Calculated properties

Nb2Pd3Pt3 (Pmmm, #47), 1/1 SL / BEEF-vdW (remark: doubtful: it includes the strain energy of another functional's geometry) / formation energy per atom -0.51 eV/atom
S4TaW (R3m, #160), 2/2 SL / optB88-vdW (remark: doubtful: it includes the strain energy of another functional's geometry) / formation energy per atom -1.09 eV/atom
GaNZr3 (Cmcm, #63) / PBEsol / formation energy per atom -1.19 eV/atom
Mg3Pt (Pm-3m, #221) / PBEsol / formation energy per atom -0.45 eV/atom [experimental value: Mg3Pt (P63cm): formation enthalpy = -215.6 kJ/mol, or -0.5586 eV/atom (powder, 298 K, solution calorimetry)]